[LDA] rutile HfO2 (space group P42/mnm), (001) surface, 8.0 Å film: mean distance to the nearest neighbour = 1.976 Å, distance between the film's outermost nuclei = 6.311 Å, shortest distance between two atoms = 1.925 Å
[PBE0@PBE] Sb2AsPO8 (space group Pm): calculated band gap = 5.01 eV
[PBE+D3(BJ)] AgO, (101) film, about 8 Å thick, with Se for the outermost O: density of states within about 0.2 eV of the Fermi level = 0.373 states/eV per atom
[PBE] ordered Zr0.5Ti0.5N (space group #38): density of states within about 0.4 eV of the Fermi level = 0.412 states/eV per atom
[LDA] titanium carbide (TiC) (space group #194), neutral vacancy on the Ti sublattice, supercell of 32 atoms: density of states within about 0.4 eV of the Fermi level = 0.258 states/eV per atom
[PBE] zircon-type scandium arsenate (space group #141): shear modulus (Hill average) = 67.15 GPa, Young's modulus (Hill average) = 173.8 GPa, elastic constant C11 = 225.7 GPa, elastic constant C12 = 52.16 GPa, elastic constant C13 = 106.6 GPa, elastic constant C33 = 334.7 GPa
[MS2] chalcopyrite copper gallium diselenide (remark: doubtful: it includes the strain energy of another functional's geometry): formation energy = -0.43 eV per atom [measured: formation enthalpy = -316.6 kJ/mol]
[PBEsol] Ti2Pd3Si2 (space group R3m): density of states within about 0.4 eV of the Fermi level = 0.456 states/eV per atom
[EAM (force field)] W2Mo (space group P-3m1), (10-10) surface, 3.9 Å film: surface energy = 3.02 J/m²
[PBEsol] AuCo2Sn (space group #187), Au-site Pd, doped with 25% palladium: density of states within about 0.4 eV of the Fermi level = 1.126 states/eV per atom, spin polarisation near the Fermi level = -58.90 %, net spin moment of the cell = 9.78 μB, largest spin moment on one atom = 1.236 μB
[LDA] α-thorium: volume = 30.0 Å³ per atom [measured: volume = 32.86 Å³/atom (diffraction)]
[PBE+D3(BJ)] Al3PSb2 (space group Cm), Zn substituting for Al (next to 2 P and 2 Sb), 1 in 15 (remark: doubtful: it includes the strain energy of another functional's geometry): substitution energy = 0.79 eV
[LDA] BaSn5, film, in (11-20) orientation,, ≈8 Å thick, Sn → Ge substitution at the outermost Sn sites (remark: doubtful): density of states within about 0.2 eV of the Fermi level = 0.781 states/eV per atom
[HSE03] Al8AsP3Sb4 (space group #160) (remark: doubtful: it includes the strain energy of another functional's geometry): energy of mixing from Al2AsSb and Al2PSb in the R3m structure = 1.095 meV/atom
[PBE] Y2Re2AlSb (space group #38), (010)-oriented surface, 4.2 Å thick: work function = 3.63 eV
[MACE-MPA-0 (machine-learned potential)] WTiTeSe3, sheet: energy of mixing from WTiTe4 and WTiSe4 as such sheets = -16.14 meV/atom
[PBEsol] niccolite (nickel arsenide), (11-20)-oriented surface, 3.6 Å thick: work function = 4.63 eV
[r2SCAN] Ti8C5 (space group #166), C-site B (site 2 of 3), 1/10 substitution: substitution energy = 1.33 eV
[RPBE+D3] PbGe5 (space group #12) (remark: doubtful: it includes the strain energy of another functional's geometry): formation energy = 0.16 eV per atom
[PBEsol] C49 titanium disilicide (space group #63), (001)-oriented surface, 7.1 Å thick: work function = 4.49 eV [measured: TiSi2 (Fddd): work function = 3.95 eV]
[SCAN] Cd3Zn2S3Se2 (space group R3m), (11-20) surface, 4.1 Å film (remark: doubtful: it includes the strain energy of another functional's geometry): surface energy = 0.37 J/m²
[PBEsol] Be2Zn6S6TeSe (space group #6): volume = 19.4 Å³ per atom
[RPBE] bcc iron (space group #229): net magnetic moment = 2.12 μB per atom [measured: saturation moment per atom = 2.2 μB (bcc)]
[PBEsol] SbGaSe2S, sheet: hole mass (harmonic mean over directions) = 0.397 m_e